Within HSE06, tetragonal zircon BiVO4 (space group I41/amd) is found to have a formation energy of -1.97 eV per atom.

Ba3O4Pt (space group P-1, no. 2) was studied in r2SCAN, where its density equals 7.47 g/cm³, its energy above competing phases equals -5 meV/atom and its cohesive energy equals 5.23 eV/atom.

Yb6Cu22Zn (space group R3m) was studied in r2SCAN, where its volume equals 15.0 Å³ per atom.

The (0001) face of Nb2O3 (space group R-3c, no. 167) was studied in r2SCAN, where its surface energy equals 0.84 J/m².

Within r²SCANh, Cu16CdGa6ZrB8S32 (space group I-4) is found to have a magnetic moment of 0.00 μB per atom.

Within r2SCAN, InLaO3 (space group R3c, no. 161) is found to have a shear modulus of 55 GPa and a Young's modulus of 145 GPa.

Within HSE06, BaNb8O14 (space group Pbam) is found to have a magnetic moment of 0.00 μB per atom.

Within r²SCAN+U, InMoO4 (space group Cmmm, no. 65) is found to have a free energy of adsorbed OH of 0.15 eV, an overpotential of oxygen evolution of 1.56 V, a free energy of the step from OH to O of 0.60 eV and a distance from 1.6 eV of the free energy of the step from OH to O of 1.00 eV.

Within r²SCAN+U, BMo7O48PSi15 (space group P1, no. 1) is found to have a calculated band gap of 1.59 eV.

Within r2SCAN, SiW2 (space group I4/mcm, no. 140) is found to have a volume of 14.4 Å³ per atom.

O5V3 (space group Cmcm, no. 63) was studied in r²SCAN+rVV10, where its largest atomic moment equals 1.32 μB, its magnetisation equals 0.67 T, its size of the spin polarisation at Fermi level equals 100 % and its lead of parallel spins over the best other order equals 14 meV per magnetic atom. When O5V3 (P2/c) is measured, the ordered moment is 1.28 μB (for V, 1.5 K, neutron powder diffraction).

cubic SrZrO3 (space group Pm-3m) was studied in HSE06, where its calculated least direct gap equals 5.27 eV.

CaLi3N4PSr (space group P2_1, no. 4) was studied in r2SCAN, where its formation energy equals -1.01 eV per atom.

Within HSE06, Ca2NaO4Y (space group I-42m, no. 121) is found to have a calculated band gap of 5.46 eV.

The neutral Va_Te defect in BaCuSeTe2Y (space group Cmcm, no. 63) was studied in r²SCAN+rVV10, where its change of the net moment by a vacancy equals 0.00 μB.

The (010) surface of Zn2BeS3 (space group Cc) was studied in r²SCAN+rVV10, where its surface energy equals 0.73 J/m².